DFT results

1. KScN2I2 in P4/mbm, No. 127: optB88-vdW mean atomic volume 30.7 Å3/atom
2. TiGeSi in C2/c, No. 15, (001) plane strained biaxially by +1.6%: r2SCAN density of electronic states g(E) within roughly 0.2 eV on either side of the Fermi level 0.334 states/eV per atom, total energy per atom referenced to zero strain 6.434 meV atom⁻¹, average in-plane stress (tensile positive) 4.282 GPa
3. rhenium silicide (Re3Si) in Pm-3n, No. 223: MACE-MPA-0 (machine-learned potential) (remark: without LO-TO splitting) maximum zone-center phonon frequency (no LO-TO splitting) 320 cm⁻¹
4. TiHf2Si6 in C222: PW91 mean atomic volume 15.7 Å3/atom
5. copper aluminum gallium oxide (Cu2AlGaO4) in Imm2, No. 44: PBEsol effective mass of electrons 0.55 m_e
6. Hf2CN in R-3m, No. 166: PET-OMAD-S (machine-learned potential) mean atomic volume 11.8 Å3/atom
7. magnesium cadmium zinc sulfide (MgCd2Zn2S5) in R3m, No. 160, external pressure of 2 GPa: WC mean atomic volume 21.7 Å3/atom
8. MgCd2ZnSe4 in Cm: r2SCAN directional harmonic mean hole mass ⟨1/mh*⟩⁻¹ 0.337 m_e
9. delta′-niobium(III) nitride, (11-20) plane strained biaxially by -1%: PBE a-axis length 2.965 Å, c 5.508 Å, calculated density 8.399 g/cm^3, mean nearest-neighbour (NN) spacing 2.195 Å, shortest bond length from Nb to its first coordination sphere 2.195 Å, longest Nb–X distance (X = first-shell neighbor) 2.206 Å; vs measured: unstrained NbN (fcc, Fm-3m): density = 8.4 g/cm³ (298 K); unstrained NbN (δ', anti-NiAs type, P63/mmc): a = 2.968, c = 5.535 Å (nominal formula, NbNx)
10. MnFePt4Al2 intermetallic in R-3m, No. 166: PBEsol calculated density 13.83 g/cm^3, mean nearest-neighbour (NN) spacing 2.621 Å, a-axis length 4.311 Å, c 21.15 Å, average of the 14 shortest interatomic distances from the Fe site 2.809 Å
11. Sc3C2I in P-3m1, No. 164: PW91 directional harmonic mean hole mass ⟨1/mh*⟩⁻¹ 0.371 m_e
12. Cr6BSnSi in P-6, No. 174: PBEsol mean atomic volume 11.8 Å3/atom
13. lithium tantalum niobium oxide (Li2TaNbO6) in R-3, No. 148, (0001) plane strained biaxially by -3%: PBEsol ε⊥ (normal to the (0001) plane) 2.237 %
14. titanium vanadium oxide (TiV3O8) in P2/m, No. 10, +1% (001) biaxial strain, out-of-plane dimension fixed: r2SCAN net magnetic moment μ 0.25 μB/atom
15. BaCuAs in P63/mmc, at 1 GPa: MACE-MPA-0 (machine-learned potential) mean atomic volume 25.1 Å3/atom
16. BiSbSe2Te in R3m, No. 160: PBE+D3(BJ) (remark: without LO-TO splitting) maximum zone-center phonon frequency (no LO-TO splitting) 181 cm⁻¹; vs measured: highest zone-centre phonon = 186.6 cm⁻¹ (5 K, polarised Raman scattering)